DFT results

PtAsTe (space group Pmn2_1, No. 31) by r2SCAN -> volume 22.4 Å³/atom
Hf2As (hafnium arsenide) (space group I4/mmm, No. 139) by r2SCAN -> volume 19.5 Å³/atom
Na6S2Se (space group I4/mmm, No. 139) by PBEsol -> calculated smallest direct gap 2.212 eV
chalcopyrite zinc tin arsenide, (001) plane strained biaxially by -1% by HSE06 -> volume 25.2 Å³/atom; vs experiment: unstrained ZnSnAs2 (I-42d): volume = 25.04 Å³/atom (diffraction)
Mg3PtZn3Ge2 (magnesium platinum zinc germanide) (space group P-62m, No. 189) by HSE06 -> elastic constant C33 121.6 GPa, elastic constant C44 22.19 GPa, Poisson's ratio (Hill average) 0.339, longitudinal speed of sound in a polycrystal 4.210 km/s, transverse speed of sound in a polycrystal 2.077 km/s, elastic Debye temperature 267.2 K
SrCa2Tl2As4 (strontium calcium thallium arsenide) (space group C2/m, No. 12), lattice fixed to that of SrCa2In2As4 by HSE06 -> calculated band gap 0.42 eV
PbAg2SiS2Se2 (space group C2, No. 5) by PET-MAD-S 1.6 (machine-learned potential) -> bulk modulus 37 GPa
lithium phosphate (space group I-42m, No. 121) by PBEsol -> shear modulus (Hill average) 44.11 GPa, Young's modulus (Hill average) 110.8 GPa, elastic constant C11 120.0 GPa, elastic constant C12 45.55 GPa, elastic constant C13 60.57 GPa
LuZr2NbO8 (lutetium zirconium niobium oxide) (space group I-4, No. 82) by PBEsol -> formation energy -3.32 eV/atom
MgPd3Co2 (space group P-3m1) by HSE06 -> lowest optical phonon at the zone centre (negative if imaginary) 109.1 cm⁻¹
Al3P2As (space group I-4m2) by PET-OMat-S (machine-learned potential) -> lowest optical phonon at the zone centre (negative if imaginary) 103.2 cm⁻¹, mean lattice thermal conductivity at 300 K 44.69 W/(m K), lattice thermal conductivity across the c axis at 300 K 50.78 W/(m K), mean lattice thermal conductivity at 300 K with a single isotope of each element 44.69 W/(m K)
CoNi3S4 (space group P-43m) by optB88-vdW -> density of states within about 0.2 eV of the Fermi level 0.786 states/eV per atom, spin polarisation near the Fermi level 28.34 %, largest spin moment on one atom 0.980 μB
intermetallic BaYPt2 (space group Amm2, No. 38) by PET-MAD-S 1.6 (machine-learned potential) -> lowest optical phonon at the zone centre (negative if imaginary) 56.93 cm⁻¹
Cu2SiS3 (space group Cmc2_1, No. 36), uniaxially strained by -1% along [100] by r2SCAN (remark: without LO-TO splitting) -> highest zone-center phonon frequency 557 cm-1
TiWGe (titanium tungsten germanide) (space group I4mm, No. 107) by optB88-vdW -> lowest optical phonon at the zone centre (negative if imaginary) 163.2 cm⁻¹
Ga5InTe3Se3 (space group Cm, No. 8), uniaxially strained by -2% along [010] by PET-OMAD-S+D3(BJ) (machine-learned potential) (remark: without LO-TO splitting) -> highest zone-center phonon frequency 289 cm-1
ZnCd4S2Te3 (space group R3m, No. 160) by r2SCAN (remark: without LO-TO splitting) -> highest zone-center phonon frequency 285 cm-1
intermetallic Rh2PtIn (space group P4/mmm, No. 123) by HSE06 -> density of states within about 0.2 eV of the Fermi level 0.524 states/eV per atom, mean Fermi velocity 5.706 10⁵ m/s
SnSi7 (tin silicide) (space group Pmm2, No. 25), lattice fixed to that of GeSi7 by B1WC -> calculated smallest direct gap 0.974 eV
Ag3SO4F (space group P-43m, No. 215) by r2SCAN+D4 -> hole mass (harmonic mean over directions) 1.346 m_e
intermetallic Y4Cu3AgSn2 (space group Cm, No. 8) by r2SCAN -> mean distance from Cu to its 9 nearest neighbours 2.866 Å, mean distance from Ag to its 9 nearest neighbours 2.899 Å
intermetallic Ta4Cr3 (space group I4/mmm, No. 139) by MACE-MPA-0 (machine-learned potential) -> volume 15.4 Å³/atom
AlGa6AsSb6 (space group Imm2, No. 44), uniaxially strained by -0.5% along [100] by r2SCAN -> volume 27.9 Å³/atom
Cd2GeSe4 (space group I-42m), +2.4% biaxial strain in the (001) plane by r2SCAN -> strain normal to the (001) plane -3.302 %